How well do first-principles methods describe Mn2FeGa (I4/mmm)?

Net moment. Calculations give 0 μB/atom with r²SCAN. Measurements give 0.1775 μB (saturation moment per atom, tetragonal Heusler (D0_22-type), 5 K, magnetometry).